Simulation summary

[DFT-PBEsol] Ta (space group Im-3m): compression modulus = 208 GPa; vs measured: bulk modulus = 200 GPa